Q: What does DFT (LDA) give for Cu₂VN₂Br [P-6m2]?
A: The lattice parameter a is 2.935 Å, the c-axis length is 9.209 Å, the mass density is 6.913 g cm⁻³ and the nearest-neighbor distance averaged over all atoms is 2.069 Å.

Q: What does SevenNet-l3i5 (machine-learned potential) give for InGaAlAs₃ [Cm] (+0.5% [001] uniaxial strain)?
A: The mean atomic volume is 25.7 Å³/atom.

Q: What does DFT (r2SCAN) give for TaNbCN [P3m1] (+2.4% [0001] uniaxial strain)?
A: The density of states within about 0.2 eV of the Fermi energy is 0.522 states/eV per atom, the mean Fermi speed is 3.735 10⁵ m/s, the E(ε) − E(0) is 15.00 meV atom⁻¹ and the σ_uniaxial (tensile > 0) is 17.64 GPa.

Q: What does DFT (r2SCAN) give for Cu₄In₃AlO₈ [P2/m] (-0.5% [001] uniaxial strain)?
A: The E(ε) − E(0) is 0.263 meV atom⁻¹ and the σ_uniaxial (tensile > 0) is -1.244 GPa.

Q: What does DFT (PBE) give for ZrVN₂ [P4/mmm]?
A: The density of states within about 0.2 eV of the Fermi energy is 0.718 states/eV per atom, the mean Fermi speed is 3.993 10⁵ m/s, the spin polarization near EF is 41.09 % and the maximum site-projected spin moment is 0.996 Bohr magnetons.

Q: What does SCAN give for RbLiTa2O6 [Pmm2] (remark: doubtful)?
A: The directional harmonic mean hole mass ⟨1/mh*⟩⁻¹ is 1.721 m_e.

Q: What does BLYP give for rutile germanium dioxide [P4₂/mnm]?
A: The theoretical minimum direct band gap is 0.799 eV.
As measured, GeO2 (P42/mnm) has a band gap of 4.6 eV (rutile, single crystal, spectroscopic ellipsometry).

Q: What does DFT (PBEsol) give for LiBaP [P-62m] (+0.8% (0001) biaxial strain)?
A: The lattice parameter a is 7.613 Å, the c-axis length is 4.495 Å, the mass density is 3.869 g cm⁻³, the nearest-neighbor distance averaged over all atoms is 2.999 Å, the shortest Li–neighbor distance in the first coordination shell is 2.867 Å and the longest Li–neighbour distance in the first coordination sphere is 3.561 Å.

Q: What does WC give for NaCu₃O₂ [R-3m]?
A: The directional harmonic mean hole mass ⟨1/mh*⟩⁻¹ is 0.823 m_e.

Task: estimate the DFT (PBEsol) result for MnZnO₂ [P3m1] (+3% (0001) biaxial strain).
Answer: lattice parameter a 3.388 Å, c-axis length 5.127 Å, mass density 4.962 g cm⁻³, nearest-neighbor distance averaged over all atoms 2.014 Å, shortest Mn–neighbor distance in the first coordination shell 2.037 Å and longest Mn–neighbour distance in the first coordination sphere 2.046 Å

Task: estimate the PET-OMAD-S (machine-learned potential) result for Zr₂NbN₃ [P-3m1] (+3.6% (11-20) biaxial strain).
Answer: mean atomic volume 11.8 Å³/atom

Task: estimate the DFT (PBE) result for a 2D sheet of zirconium diselenide (uniaxial Δa/a0 = +1.2%, with a the shortest lattice vector).
Answer: E(ε) − E(0) 1.115 meV atom⁻¹ and in-plane uniaxial stress (+ tensile, − compressive) 0.720 N/m

Task: estimate the DFT (PBE) result for cubic perovskite potassium magnesium fluoride [Pm-3m] (+3.6% (001) biaxial strain) (remark: without LO-TO splitting).
Answer: maximum zone-center phonon frequency (no LO-TO splitting) 491 cm⁻¹
Experimentally, unstrained KMgF3 (Pm-3m) has a highest zone-centre phonon of 456.7 cm⁻¹ (single crystal, infrared reflectivity at room temperature).

Q: What does DFT (PBEsol) give for zinc-blende CuCl [F-43m] (remark: without LO-TO splitting)?
A: The maximum zone-center phonon frequency (no LO-TO splitting) is 168 cm⁻¹.
In the lab, it shows a highest zone-centre phonon of 173 cm⁻¹ (single crystal, 80 K, Raman).

Q: What does r2SCAN+rVV10 give for ZrMoS₄ [P2/m]?
A: The density of states within about 0.2 eV of the Fermi energy is 0.407 states/eV per atom, the spin polarization near EF is 41.95 % and the maximum site-projected spin moment is 1.356 Bohr magnetons.

Task: estimate the SevenNet-l3i5 (machine-learned potential) result for B2 TaMo (+1.5% (111) biaxial strain, out-of-plane dimension fixed).
Answer: E(ε) − E(0) 11.27 meV atom⁻¹ and mean biaxial stress (tension positive) 6.839 GPa